When Co2Fe3Ni2Pt [Fmmm] is calculated with PET-OMat-S (machine-learned potential), the enthalpy of formation is -0.1 eV per atom.
When Mg6S5Te [C2] is calculated with PET-OMat-S+D3(BJ) (machine-learned potential) (remark: without LO-TO splitting), the highest-frequency Γ mode without LO–TO splitting is 355 cm⁻¹.
When Fe7Pd2 [P-3m1] (constrained to the Fe7Co2 lattice) is calculated with PBEsol, the calculated electronic band gap is 0.0 eV.
We ran r2SCAN on AuNa3S2 [R32] (constrained to the Ag3AuS2 lattice) and found that its calculated electronic band gap is 2.8 eV.
We ran MACE-MPA-0 (machine-learned potential) on GdMnTiSn2 [I-4m2] (remark: not the ground state) and found that its GH is 28.14 GPa, its VRH-averaged elastic modulus E is 74.46 GPa, its C11 is 82.16 GPa, its C12 is 64.61 GPa, its C13 is 51.51 GPa and its C33 is 141.2 GPa.
We ran SCAN+rVV10 on MgHg2S3 [Cm] (Cm order) and found that its cell volume per atom is 24 Å³ per atom.
When bismuthinite (Bi2S3) (+1.5% (100) biaxial strain) is calculated with LDA, the electron effective mass m* is 0.40 m0. Measurements on Bi2S3 (Pnma) find an electron mass of 0.76 m_e (polycrystal, 3.4e+19 carriers per cm³, 295 K).
We ran HSE06 on SnGe3Pb6 [R3m] and found that its calculated electronic band gap is 0.0 eV.
When Mo3NbSe5Te3 [P3m1] is calculated with BEEF-vdW, the electronic DOS in a window of about ±0.4 eV centered on the Fermi energy is 0.276 states/eV per atom, the DOS spin polarization near EF is -3.99 % and the largest local spin magnetic moment μ_spin is 0.355 μB.
We ran r2SCAN on BaCoSeSO8 [Cm] (spins up-up-down) and found that its largest local spin magnetic moment μ_spin is 2.703 μB.
We ran r2SCAN+rVV10 on Cu3Si [Fm-3m] (constrained to the Fe3Si lattice) and found that its electronic DOS in a window of about ±0.2 eV centered on the Fermi energy is 0.203 states/eV per atom and its average vF is 11.71 10⁵ m/s.
We ran HSE06 on TiAl3-type Pt3V and found that its electronic DOS in a window of about ±0.2 eV centered on the Fermi energy is 0.600 states/eV per atom, its DOS spin polarization near EF is 56.16 %, its GH is 111.9 GPa, its VRH-averaged elastic modulus E is 287.6 GPa, its C11 is 331.2 GPa and its C12 is 170.9 GPa.